formula  space group  case  experiment  functional  remark  result
LiAuGa2  Fm-3m  -  -  LDA  -  c<sub>44</sub> 41.85 GPa; Voigt-Reuss-Hill Poisson ratio ν<sub>VRH</sub> 0.421
LaLi2In  Fm-3m  -  -  PBE  without LO-TO splitting  highest Γ-point phonon frequency 329 cm^-1
Co<sub>2</sub>Pd<sub>2</sub>SiGe  Pm, #6  -  -  PET-OMat-S (machine-learned potential)  -  G<sub>VRH</sub> 50.90 GPa; VRH Young's modulus 138.4 GPa; Voigt-Reuss-Hill Poisson ratio ν<sub>VRH</sub> 0.359; isotropic aggregate V<sub>P</sub> 5.050 km s⁻¹; transverse elastic wave velocity in the polycrystal 2.366 km s⁻¹; elastic Debye temperature θ<sub>D</sub> 336.1 K
CdZnO2  P-4m2  -  -  PBEsol  -  formation enthalpy -1.21 eV atom⁻¹
WSTe  P-6m2, #187  -  -  rev-vdW-DF2  -  volume 21.4 Å3/atom
InGa<sub>2</sub>AlP<sub>4</sub>  P-4m2, #115  uniaxially strained by +3% along [001]  -  PBEsol  -  theoretical smallest valence-to-conduction band gap at the same k-point 1.306 eV
Ga<sub>3</sub>AlO<sub>6</sub>  Cm, #8  -2.4% (100) biaxial strain  -  PBE  -  volume 10.5 Å3/atom
full-Heusler CrCo<sub>2</sub>Al  -  -  saturation moment per atom 0.388 μB (at 4.2 or 5 K)  LDA  -  net spin moment 0.75 μ_B/atom
InBiOF<sub>5</sub>  C2/m, #12  -  -  SevenNet-0 (machine-learned potential)  -  volume 15.5 Å3/atom
Ga<sub>5</sub>Al<sub>3</sub>As<sub>8</sub>  P3m1, #156  P3m1-type order, 12% pairs of dissimilar atoms  -  r²SCAN  doubtful: it includes the strain energy of another functional's geometry  formation enthalpy -0.51 eV atom⁻¹
PtAu  P4/mmm, #123  +1% (110) biaxial strain  unstrained Au0.5Pt0.5 (alloy): band gap 0 eV (metallic, no gap)  r2SCAN+rVV10  -  theoretical bandgap energy 0.00 eV
manganese monoselenide  R-3m, #166  -  -  WC  -  maximum atom-resolved spin moment 4.182 μ_B
Mg<sub>2</sub>MnP<sub>2</sub>O<sub>8</sub>  P2<sub>1</sub>/c, #14  -  -  r²SCAN  -  net spin moment 0.00 μ_B/atom
olivine dimagnesium silicate  -  -  a = 10.187, b = 5.977, c = 4.75 Å (298 K, diffraction, on the paper's own axes), density 3.2 g/cm³ (forsterite)  PBEsol  -  unit cell dimension a 10.19 Å; cell length b 5.980 Å; lattice constant c 4.763 Å; theoretical density 3.219 g cm⁻³; avg. NN distance r<sub>NN</sub> 1.763 Å; minimum nearest-neighbour distance for Mg 2.044 Å
BaHF  F-43m  -  -  PBEsol  -  Voigt-Reuss-Hill Poisson ratio ν<sub>VRH</sub> 0.281; isotropic aggregate V<sub>P</sub> 4.192 km s⁻¹; transverse elastic wave velocity in the polycrystal 2.315 km s⁻¹; elastic Debye temperature θ<sub>D</sub> 283.3 K
InBN<sub>2</sub>  P-6m2, #187  -  -  LDA  -  DOS within ~0.4 eV of E<sub>F</sub> 0.301 states/eV per atom
PbSi<sub>3</sub>C<sub>4</sub>  P3m1, #156  -  -  PBE  -  c<sub>13</sub> 52.62 GPa; c<sub>33</sub> 421.7 GPa; c<sub>44</sub> 102.9 GPa
Na4Eu2SiAs4  Cc  -  -  PBE+U  -  volume 26.8 Å3/atom
MgGeN2  P21/c  +1% biaxial strain in the (010) plane  MgGeN2 (Pna21): band gap 4.28 eV (film, optical transmittance)  PBE  -  theoretical smallest valence-to-conduction band gap at the same k-point 2.062 eV
Fe<sub>3</sub>CoPt<sub>3</sub>Ni<sub>5</sub>  Pmmm, #47  applied [001]–[100] shear of +2.25%  -  r²SCAN  -  net spin moment 1.38 μ_B/atom
MnRu3Pt2Pd2  Pmmm  -  -  LDA  not the ground state  net spin moment 0.12 μ_B/atom
GeSiO<sub>4</sub>  P321, #150  -1% (0001) biaxial strain  -  PET-OMat-S (machine-learned potential)  -  volume 16.9 Å3/atom
2H-plumbous iodide  P-3m1, #164  -0.75% (0001) biaxial strain  unstrained PbI2 (P-3m1): volume 41.79 Å³/atom (diffraction)  r2SCAN+D3(BJ)  -  volume 42.6 Å3/atom
CaMg<sub>2</sub>Sb<sub>2</sub>  P-3m1, #164  cell parameters taken from CaMg<sub>2</sub>Bi<sub>2</sub>  -  PBEsol  -  theoretical smallest valence-to-conduction band gap at the same k-point 1.225 eV